Calculations on tungsten triselenide in Pm$\bar{3}$m with GGA-PBE yield a crystallographic density D$_{x}$ of 5.777 g/cm3, a mean nearest-neighbour (NN) spacing of 2.473 Å, a lattice parameter along the a axis of 4.945 Å and an average Se-site bond length (2 nearest neighbors) of 2.473 Å.
Calculations on ZnHgTe$_{2}$ in P3m1 with GGA-PBEsol yield a crystallographic density D$_{x}$ of 6.935 g/cm3, a mean nearest-neighbour (NN) spacing of 2.685 Å, a lattice parameter along the a axis of 4.435 Å, a cell parameter along the c axis of 7.326 Å and an average Zn-site bond length (4 nearest neighbors) of 2.669 Å.
With r²SCAN, we obtain for Cd$_{5}$SSe$_{3}$Te in Imm2 a crystallographic density D$_{x}$ of 5.431 g/cm3, a mean nearest-neighbour (NN) spacing of 2.650 Å, a lattice parameter along the a axis of 4.372 Å, a unit-cell parameter b of 4.373 Å, a cell parameter along the c axis of 30.66 Å and an average Cd-site bond length (4 nearest neighbors) of 2.672 Å.
With GGA-PBEsol, we obtain for GaAlP$_{2}$ in P3m1 a crystallographic density D$_{x}$ of 3.253 g/cm3, a mean nearest-neighbour (NN) spacing of 2.358 Å, a lattice parameter along the a axis of 3.844 Å, a cell parameter along the c axis of 6.328 Å and an average P-site bond length (4 nearest neighbors) of 2.360 Å.
Calculations on Pt4Ge3Si3 in P-6m2 with GGA-PBE yield a crystallographic density D$_{x}$ of 10.38 g/cm3, a mean nearest-neighbour (NN) spacing of 2.527 Å, a lattice parameter along the a axis of 4.021 Å, a cell parameter along the c axis of 12.37 Å and an average Ge-site bond length (first coordination sphere) of 2.590 Å.
Calculations on B2 MnNi with GGA-PBE (remark: not the ground state) yield a crystallographic density D$_{x}$ of 7.756 g/cm3, a mean nearest-neighbour (NN) spacing of 2.509 Å, a lattice parameter along the a axis of 2.898 Å and an average Ni-site bond length (8 nearest neighbors) of 2.509 Å. In the lab, it shows a = 2.97 Å (β, cubic, powder, precipitate isolated from aged Fe-Ni-Mn martensite, X-ray diffraction).
With r²SCAN, we obtain for Al$_{3}$InN$_{4}$ in Pm$\bar{3}$m a crystallographic density D$_{x}$ of 5.450 g/cm3, a mean nearest-neighbour (NN) spacing of 2.125 Å, a lattice parameter along the a axis of 4.249 Å and an average In-site bond length (6 nearest neighbors) of 2.125 Å.
With PBE+D3(BJ), we obtain for MoWS3Se in P3m1 a crystallographic density D$_{x}$ of 7.027 g/cm3, a mean nearest-neighbour (NN) spacing of 2.425 Å, a lattice parameter along the a axis of 3.181 Å, a cell parameter along the c axis of 12.27 Å and an average W-site bond length (6 nearest neighbors) of 2.413 Å.
Calculations on cubic cadmium(II) fluoride with GGA-PBE yield a crystallographic density D$_{x}$ of 6.081 g/cm3, a mean nearest-neighbour (NN) spacing of 2.372 Å, a lattice parameter along the a axis of 5.477 Å and an average Cd-site bond length (8 nearest neighbors) of 2.372 Å. Experimentally, it has a density of 6.33 g/cm³ (298 K) and a = 5.393 Å (300 K).
With GGA-PBEsol, we obtain for Sr4GeSeTe4 in R3m a crystallographic density D$_{x}$ of 5.104 g/cm3, a mean nearest-neighbour (NN) spacing of 3.168 Å, a lattice parameter along the a axis of 4.537 Å, a cell parameter along the c axis of 55.44 Å and an average Sr-site bond length (6 nearest neighbors) of 3.258 Å.
Calculations on Sb$_{2}$MnFeO$_{6}$ in R3 with GGA-PBE (remark: not the ground state) yield a crystallographic density D$_{x}$ of 5.719 g/cm3, a mean nearest-neighbour (NN) spacing of 1.969 Å, a lattice parameter along the a axis of 5.629 Å, a cell parameter along the c axis of 14.29 Å and an average Sb-site bond length (6 nearest neighbors) of 2.486 Å.
Calculations on Sc2GaAlN4 in C2/m with GGA-PBE yield a crystallographic density D$_{x}$ of 4.878 g/cm3, a mean nearest-neighbour (NN) spacing of 2.140 Å, a lattice parameter along the a axis of 10.09 Å, a unit-cell parameter b of 3.101 Å, a cell parameter along the c axis of 5.369 Å and an angle β between the conventional lattice vectors a and c of 100.3 degrees.